## Hg1 Pb1 Sn2 Te4 (P2/m, no. 10)
PBEsol results
volume: 30.6 Å3/atom

## LiS (P-6m2)
HSE06 results
volume: 16.8 Å3/atom

## Al1 Fe8 Ga2 Zn1 (P$\bar{1}$, no. 2)
PBEsol results
volume: 11.8 Å3/atom

## Ru1 Si1 Ti1 (Pnma, no. 62)
r2SCAN results
volume: 14.4 Å3/atom
lab value: Ru1 Si1 Ti1 (Ima2): volume = 14.16 Å³/atom (diffraction)

## Au2 Cd1 Pb1 S2 Se2 (Fmm2, no. 42)
r2SCAN results
volume: 26.7 Å3/atom

## Be2 Hg1 Te4 Zn1 (Cm, no. 8)
r2SCAN results
volume: 27.1 Å3/atom

## S4 V1 Y1 (I4$_1$/a, no. 88)
HSE06 results
volume: 21.6 Å3/atom

## Ag2 Ge1 Hg1 S3 Te1 (Cm, no. 8)
HSE06 results
volume: 25.3 Å3/atom

## Ba4 I1 Sb1 Te2 (I4/mmm, no. 139)
PET-OMAD-S (machine-learned potential) results
volume: 42.6 Å3/atom

## Ca3SeC3 (P-6m2)
LDA results
volume: 17.9 Å3/atom

## antifluorite lithium sulfide (Fm$\bar{3}$m, no. 225)
r2SCAN results
volume: 15.3 Å3/atom
lab value: volume = 15.62 Å³/atom (diffraction)

## Ga1 Sc1 Si1 Zn1 (Pmmm, no. 47)
r2SCAN results
volume: 16.0 Å3/atom

## Ag2 Br5 Cl1 Na4 (Cmmm, no. 65)
PBEsol results
volume: 24.2 Å3/atom

## Ba2CuIrGe6 (Amm2)
r2SCAN results
volume: 21.4 Å3/atom

## SrO$_2$ (strontium peroxide) (Cmcm, no. 63)
r2SCAN results
volume: 17.4 Å3/atom
lab value: SrO2 (I4/mmm): volume = 13.76 Å³/atom (diffraction)

## Pd1 Pt2 Sc2 Zr1 (C2/c, no. 15)
PET-OMat-S (machine-learned potential) results
volume: 19.1 Å3/atom

## Hg4 S1 Se1 Te2 (I$\bar{4}$2m, no. 121), -2.4% uniaxial strain along [110]
PBEsol0+SOC results
volume: 29.5 Å3/atom

## ordered CdS$_{0.8}$Te$_{0.2}$ (P3m1, no. 156)
MACE-MPA-0 (machine-learned potential) results
volume: 28.3 Å3/atom

## La1 Ni2 Sc1 Sn2 (P$\bar{3}$m1, no. 164)
SCAN results
volume: 20.6 Å3/atom

## ordered SrS$_{0.25}$Se$_{0.75}$ (P4/mmm, no. 123)
HSE06 results
volume: 30.0 Å3/atom

## Hf1 O4 Sn1 (Cmmm, no. 65), at 5 GPa
PBEsol results
volume: 12.0 Å3/atom

## Mg2Pb3S3Se2 (R-3m)
PET-MAD-S 1.6 (machine-learned potential) results
volume: 24.1 Å3/atom

## Cd1 Hg4 S3 Se2 (I4mm, no. 107)
PBEsol results
volume: 21.2 Å3/atom

## HfZrSn2S8 (I-4m2)
PBEsol results
volume: 23.2 Å3/atom